- hexagonal RbFeZn3F9 (P-6c2, #188): PBE+U average volume per atom 19.0 Å^3/atom
- monoclinic C8H8I4 (P2_1/c, #14), +1% strain applied along the [010] axis: PET-OMAD-S+D3(BJ) (machine-learned potential) average volume per atom 13.7 Å^3/atom
- orthorhombic copper molybdate (Cmcm, #63): DFT (PBEsol) average volume per atom 12.7 Å^3/atom [lab value: CuMoO4 (P-1): volume 12.68 Å³/atom (diffraction)]
- PbGe2Si5 (Pmm2), +2.4% uniaxial strain along [001]: GFN1-xTB (tight binding) average volume per atom 24.7 Å^3/atom
- monoclinic FeNi8Cu2 (C2/m, #12): DFT (PBEsol) average volume per atom 10.6 Å^3/atom
- tetragonal AlCrRh4Ga2 (P4/mmm, #123): HISS average volume per atom 13.4 Å^3/atom
- hexagonal Nb3AlN2 (P6_3/mmc, #194), (0001) in-plane biaxial strain of -1%: HSE06 hybrid DFT average volume per atom 12.8 Å^3/atom
- hexagonal InAl3S4 (P6_3mc, #186): r2SCAN+D3(BJ) average volume per atom 22.7 Å^3/atom
- orthorhombic Au5Al3 (Cmmm, #65): DFT (PBEsol) average volume per atom 16.2 Å^3/atom
- hexagonal TlGaSSe (P6_3mc, #186), +1.2% strain applied along the [11-20] axis: r2SCAN+D3(BJ) average volume per atom 25.8 Å^3/atom
- trigonal Sr3NiBi2O9 (P-3m1, #164): r2SCAN meta-GGA average volume per atom 13.8 Å^3/atom
- tetragonal TiMnPd6 (P4/mmm, #123): DFT (PBEsol) average volume per atom 14.4 Å^3/atom
- orthorhombic IrCuAl2 (Cmme, #67), under 1.5 GPa pressure: r2SCAN+SOC average volume per atom 13.2 Å^3/atom
- tetragonal Pb3SnSe2Te2 (P4/mmm, #123): r2SCAN meta-GGA average volume per atom 31.7 Å^3/atom
- trigonal Co2Pb3 (P-3m1, #164): PET-OMat-S (machine-learned potential) average volume per atom 21.4 Å^3/atom
- monoclinic Ni7Zn3 (C2/m, #12), spin-paired calculation: r2SCAN meta-GGA average volume per atom 11.1 Å^3/atom
- monoclinic Ba2SrWO6 (C2/m, #12): r2SCAN meta-GGA average volume per atom 15.9 Å^3/atom
- CsCl-type RuGa, (001) in-plane biaxial strain of +1.5%: SCAN average volume per atom 13.5 Å^3/atom [lab value: unstrained RuGa (Pm-3m): volume 13.64 Å³/atom (diffraction)]
- orthorhombic Co5Hg (Cmmm, #65): r2SCAN meta-GGA average volume per atom 12.4 Å^3/atom
- HfTi2Ga4 (Immm): HSE06 hybrid DFT average volume per atom 16.4 Å^3/atom
- rhombohedral VPt2Al4 (R-3m, #166): DFT (PBEsol) (remark: not the ground state) average volume per atom 15.3 Å^3/atom
- tetragonal Mo3Ru4Ti (I4/mmm, #139): PET-OMat-S (machine-learned potential) average volume per atom 14.9 Å^3/atom
- tetragonal CoNi (P4/nmm, #129): r2SCAN meta-GGA average volume per atom 10.6 Å^3/atom
- orthorhombic Cd4MgHgSe4Te2 (Pmm2, #25): r2SCAN+rVV10 average volume per atom 30.1 Å^3/atom
- Pb2AlTaO6 (P4/mmm): SevenNet-l3i5 (machine-learned potential) average volume per atom 12.6 Å^3/atom
- TiCr2AlC2 (P63/mmc), at 10 GPa: DFT (PBEsol) average volume per atom 10.1 Å^3/atom
- orthorhombic ScB3N4 (Amm2, #38), Imm2-ordered: r2SCAN meta-GGA average volume per atom 8.2 Å^3/atom
- orthorhombic TiTaCu5Pt (Pmm2, #25), (001) in-plane biaxial strain of -2.4%: r2SCAN meta-GGA average volume per atom 13.3 Å^3/atom
- rhombohedral VWO2 (R-3m, #166): DFT (PBEsol) average volume per atom 10.5 Å^3/atom
- orthorhombic MgHg2Zn2Te5 (F222, #22): PET-OMat-S (machine-learned potential) average volume per atom 33.4 Å^3/atom
- tetragonal Mn2Hf2CSi2 (I4/mmm, #139), spin-paired calculation: r2SCAN meta-GGA average volume per atom 13.6 Å^3/atom
- CrMoAs2 (Pmc21): HSE12s average volume per atom 14.7 Å^3/atom